Simulation summary

formula & space group & system & functional & result & lab value \\
\hline
LiZnPO4 & Pnma & - & SevenNet-0 (machine-learned potential) & shear modulus (VRH average) 34.31 GPa; modulus of elasticity (Hill average) 91.72 GPa; Poisson's ratio from the Hill-averaged bulk and shear moduli 0.337; longitudinal sound velocity v$_{l}$ (polycrystalline) 6.083 km/s; aggregate shear-wave velocity V$_{S}$ 3.017 km/s; Θ$_{D}$ (elastic) 459.9 K & - \\
InP & P63/mmc & - & PET-OMat-S (machine-learned potential) & shear modulus (VRH average) 15.25 GPa; modulus of elasticity (Hill average) 42.67 GPa; energy difference ΔE with respect to the wurtzite phase 302.4 meV atom⁻¹ & InP (F-43m): shear modulus 33 GPa, Young's modulus 89 GPa \\
inverse spinel magnesium orthostannate & Imma, #74 & - & DFT-PBE & shear modulus (VRH average) 67.51 GPa; modulus of elasticity (Hill average) 172.7 GPa; Poisson's ratio from the Hill-averaged bulk and shear moduli 0.279; longitudinal sound velocity v$_{l}$ (polycrystalline) 6.927 km/s; aggregate shear-wave velocity V$_{S}$ 3.835 km/s & Mg2SnO4 (spinel, Fd-3m): longitudinal speed of sound 6.83 km/s (polycrystal), transverse speed of sound 3.91 km/s (polycrystal) \\
PtCo$_{2}$NiSi$_{8}$ & C2/m, #12 & - & MACE-MPA-0 (machine-learned potential) & shear modulus (VRH average) 47.28 GPa; modulus of elasticity (Hill average) 129.4 GPa; Poisson's ratio from the Hill-averaged bulk and shear moduli 0.368; longitudinal sound velocity v$_{l}$ (polycrystalline) 6.175 km/s; aggregate shear-wave velocity V$_{S}$ 2.818 km/s; Θ$_{D}$ (elastic) 393.7 K & - \\
HfVNi6 & P-6m2 & - & MACE-MPA-0 (machine-learned potential) & shear modulus (VRH average) 81.26 GPa; modulus of elasticity (Hill average) 213.5 GPa; elastic modulus C$_{11}$ 309.4 GPa; elastic modulus C$_{12}$ 140.1 GPa; elastic modulus C$_{13}$ 122.9 GPa; elastic modulus C$_{33}$ 326.4 GPa & - \\
chalcopyrite copper gallium diselenide & - & - & PET-MAD-S 1.6 (machine-learned potential) & shear modulus (VRH average) 27.86 GPa; modulus of elasticity (Hill average) 72.96 GPa; elastic modulus C$_{11}$ 86.89 GPa; elastic modulus C$_{12}$ 52.27 GPa; elastic modulus C$_{13}$ 52.58 GPa; elastic modulus C$_{33}$ 85.64 GPa & - \\
Pt2PdNiSi4 & Pm & - & MACE-MPA-0 (machine-learned potential) & shear modulus (VRH average) 67.25 GPa; modulus of elasticity (Hill average) 177.4 GPa; Poisson's ratio from the Hill-averaged bulk and shear moduli 0.319; longitudinal sound velocity v$_{l}$ (polycrystalline) 5.126 km/s; aggregate shear-wave velocity V$_{S}$ 2.643 km/s; Θ$_{D}$ (elastic) 362.2 K & - \\
δ-niobium nitride & - & - & MACE-MPA-0 (machine-learned potential) & shear modulus (VRH average) 63.74 GPa; modulus of elasticity (Hill average) 179.8 GPa; elastic modulus C$_{11}$ 635.2 GPa; elastic modulus C$_{12}$ 184.8 GPa; elastic modulus C$_{44}$ 17.10 GPa; Poisson's ratio from the Hill-averaged bulk and shear moduli 0.410 & shear modulus 165 GPa (Voigt average of elastic constants measured by neutron scattering), Young's modulus 400 GPa (sound velocity), C11 608 GPa (295 K, neutron scattering), C12 134 GPa (295 K, neutron scattering), C44 117 GPa (295 K, neutron scattering), Poisson's ratio 0.26 (sound velocity) \\
HfLiGe & I4/mmm, #139 & - & PET-MAD-S 1.6 (machine-learned potential) & shear modulus (VRH average) 60.42 GPa; modulus of elasticity (Hill average) 145.4 GPa; elastic modulus C$_{11}$ 157.2 GPa; elastic modulus C$_{12}$ 85.58 GPa; elastic modulus C$_{13}$ 28.96 GPa; elastic modulus C$_{33}$ 144.8 GPa & - \\
PbZnI$_{4}$ & P3m1, #156 & - & PET-OMat-S+D3(BJ) (machine-learned potential) & shear modulus (VRH average) 5.13 GPa; modulus of elasticity (Hill average) 13.90 GPa; elastic modulus C$_{11}$ 28.97 GPa; elastic modulus C$_{12}$ 19.74 GPa; elastic modulus C$_{13}$ 7.04 GPa; elastic modulus C$_{33}$ 22.61 GPa & - \\
In$_{2}$GaP$_{2}$As & P3m1, #156 & - & GFN1-xTB (tight binding) & shear modulus (VRH average) 22.51 GPa; modulus of elasticity (Hill average) 60.47 GPa; elastic modulus C$_{11}$ 98.72 GPa; elastic modulus C$_{12}$ 45.72 GPa; elastic modulus C$_{13}$ 43.00 GPa; elastic modulus C$_{33}$ 119.0 GPa & - \\
ScCu2GaO4 & P-3m1 & - & SevenNet-l3i5+D3(BJ) (machine-learned potential) & shear modulus (VRH average) 46.62 GPa; modulus of elasticity (Hill average) 127.1 GPa; elastic modulus C$_{11}$ 203.0 GPa; elastic modulus C$_{12}$ 86.95 GPa; elastic modulus C$_{13}$ 115.4 GPa; elastic modulus C$_{33}$ 460.7 GPa & - \\
CuAl3 & P4/mmm & - & PET-OMat-S (machine-learned potential) & shear modulus (VRH average) 28.29 GPa; modulus of elasticity (Hill average) 76.89 GPa; energy per atom referenced to the C2/m structure -37.08 meV atom⁻¹; Poisson's ratio from the Hill-averaged bulk and shear moduli 0.359; longitudinal sound velocity v$_{l}$ (polycrystalline) 5.649 km/s; aggregate shear-wave velocity V$_{S}$ 2.648 km/s & - \\
Al$_{3}$In$_{2}$N$_{5}$ & R$\bar{3}$m, #166 & - & MACE-MPA-0 (machine-learned potential) & shear modulus (VRH average) 129.9 GPa; modulus of elasticity (Hill average) 327.1 GPa; elastic modulus C$_{11}$ 413.5 GPa; elastic modulus C$_{12}$ 159.6 GPa; elastic modulus C$_{13}$ 100.5 GPa; elastic modulus C$_{33}$ 485.2 GPa & - \\
Mn$_{2}$Se$_{3}$ & R$\bar{3}$, #148 & - & PET-OMat-S (machine-learned potential) & shear modulus (VRH average) 18.47 GPa; modulus of elasticity (Hill average) 50.43 GPa; Poisson's ratio from the Hill-averaged bulk and shear moduli 0.365; longitudinal sound velocity v$_{l}$ (polycrystalline) 3.967 km/s; aggregate shear-wave velocity V$_{S}$ 1.827 km/s; Θ$_{D}$ (elastic) 222.8 K & - \\
Cd$_{3}$Hg$_{3}$Se$_{2}$Te$_{4}$ & P3m1, #156 & - & PET-MAD-S 1.6 (machine-learned potential) & shear modulus (VRH average) 13.07 GPa; modulus of elasticity (Hill average) 35.42 GPa; elastic modulus C$_{11}$ 62.52 GPa; elastic modulus C$_{12}$ 31.33 GPa; elastic modulus C$_{13}$ 27.28 GPa; elastic modulus C$_{33}$ 68.51 GPa & - \\
Ta$_{5}$NbC$_{6}$ & Cmmm, #65 & - & MACE-MPA-0 (machine-learned potential) & shear modulus (VRH average) 210.6 GPa; modulus of elasticity (Hill average) 532.7 GPa & - \\
SnZn3Hf4O12 & Im-3 & - & MACE-MPA-0 (machine-learned potential) & shear modulus (VRH average) 80.09 GPa; modulus of elasticity (Hill average) 210.7 GPa; elastic modulus C$_{11}$ 346.3 GPa; elastic modulus C$_{12}$ 111.6 GPa; elastic modulus C$_{44}$ 61.76 GPa; Poisson's ratio from the Hill-averaged bulk and shear moduli 0.315 & - \\
GaAlAs$_{2}$ & P3m1, #156 & - & GFN1-xTB (tight binding) & shear modulus (VRH average) 29.53 GPa; modulus of elasticity (Hill average) 76.31 GPa; elastic modulus C$_{11}$ 104.5 GPa; elastic modulus C$_{12}$ 46.10 GPa; elastic modulus C$_{13}$ 31.54 GPa; elastic modulus C$_{33}$ 122.8 GPa & - \\
Ti4C3N & Pm-3m & on the lattice of Hf4C3N & PET-MAD-S 1.6 (machine-learned potential) & shear modulus (VRH average) 113.5 GPa; modulus of elasticity (Hill average) 258.7 GPa; elastic modulus C$_{11}$ 205.5 GPa; elastic modulus C$_{12}$ 76.87 GPa; elastic modulus C$_{44}$ 165.9 GPa; Poisson's ratio from the Hill-averaged bulk and shear moduli 0.140 & - \\
RuAsN & Pmn2$_{1}$, #31 & - & DFT-PBEsol & shear modulus (VRH average) 137.9 GPa; modulus of elasticity (Hill average) 347.0 GPa; Poisson's ratio from the Hill-averaged bulk and shear moduli 0.259; longitudinal sound velocity v$_{l}$ (polycrystalline) 7.038 km/s; aggregate shear-wave velocity V$_{S}$ 4.016 km/s; Θ$_{D}$ (elastic) 575.6 K & - \\
rock-salt lithium fluoride & - & - & DFT-PBEsol & shear modulus (VRH average) 52.36 GPa; modulus of elasticity (Hill average) 126.7 GPa; elastic modulus C$_{11}$ 127.0 GPa; elastic modulus C$_{12}$ 45.58 GPa; elastic modulus C$_{44}$ 61.97 GPa & shear modulus 48 GPa (cubic, 293 K, polycrystal average from single-crystal data), Young's modulus 91 GPa, C11 114.4 GPa (298 K, ultrasonic pulse superposition), C12 42 GPa (rock-salt, single crystal, 293 K), C44 63.6 GPa (NaCl type, single crystal, 298 K) \\
I$_2$LiN$_2$Sc & P2$_1$/c & - & PET-MAD-S 1.6 (machine-learned potential) & shear modulus (VRH average) 14.24 GPa; modulus of elasticity (Hill average) 37.50 GPa & - \\
InGa$_{2}$AlO$_{6}$ & Cm, #8 & - & SevenNet-l3i5 (machine-learned potential) & shear modulus (VRH average) 43.19 GPa; modulus of elasticity (Hill average) 117.4 GPa; Poisson's ratio from the Hill-averaged bulk and shear moduli 0.359; longitudinal sound velocity v$_{l}$ (polycrystalline) 6.030 km/s; aggregate shear-wave velocity V$_{S}$ 2.825 km/s; Θ$_{D}$ (elastic) 418.5 K & - \\